C48H20Cl4 (space group P-1), under 2 GPa pressure; HSE06+D3(BJ) (remark: doubtful: the cell isn't fully relaxed); V/N: 9.2 A^3/atom; vs observed: C48H20Cl4 (P-1) at ambient pressure: volume = 10.75 Å³/atom (200 K, diffraction)
CoBiS3 (space group C2/m); LAK (remark: doubtful: it includes the strain energy of another functional's geometry); enthalpy of formation: -0.32 eV/atom
SnC (space group P63mc), +1.6% axial strain in the [11-20] direction; DFT (r2SCAN); avg. transverse strain εT: -0.329 %
K3TeO3F3 (space group R3), (0001) in-plane biaxial strain of +3%, no out-of-plane cell relaxation; DFT (r2SCAN) (remark: doubtful: two programs disagree under PBEsol); E(ε) − E(0): 7.555 meV atom⁻¹